r²SCAN gives intermetallic Hf₄RuCu [F4̄3m] a shear modulus of 46 GPa and a Young's modulus of 126 GPa.
r2SCAN+U gives Pr2NiO4 [I4/mmm] (remark: 4f levels left out) a computed least direct gap of 2.21 eV.
r2SCAN+U gives cadmium vanadium oxide (CdV₄O₁₀) [P1̄] a volume of 12 Å³ per atom.
r2SCAN+U predicts that α-V₂O₅ has a volume of 13 Å³ per atom. When it is measured, the volume is 12.80 Å³/atom (292 K, diffraction).